formula, symmetry, system, experiment, theory, remark, mean atomic volume [Å3/atom]
Hf2SSe2Te, P3m1, -, -, DFT-LDA, -, 23.7
HgZn4Te5, I-4m2, at 2 GPa, -, TM, doubtful: the cell isn't fully relaxed, 28.1
SrCa3Ge4, Cm, -, -, DFT (PBEsol), -, 25.0
La3Zn2, I4/mmm, -, -, SOGGA, -, 26.4
CdHgZn2Se4, P3m1, -, -, Stillinger-Weber (force field), -, 25.2
Y2In2AlN5, R-3m, -, -, PET-MAD-S 1.6 (machine-learned potential), -, 12.5
NaCaYF6, P3, -, -, HSE06 hybrid DFT, -, 12.3
Hf4ZnSnN2, P-6m2, -, -, r2SCAN meta-GGA, -, 16.0
ZnCd2O3, Cmc21, -, -, r2SCAN meta-GGA, -, 14.6
HgPbS2, P-4m2, -, -, WC, -, 29.9
MgO (magnesium oxide), P42/mnm, -0.5% axial strain in the [110] direction, unstrained MgO (Fm-3m): volume = 9.34 Å³/atom (diffraction), DFT (PBEsol), -, 12.4
ScAlN2, I41/amd, -1.5% biaxial strain in the (110) plane, -, DFT (PBEsol), -, 9.7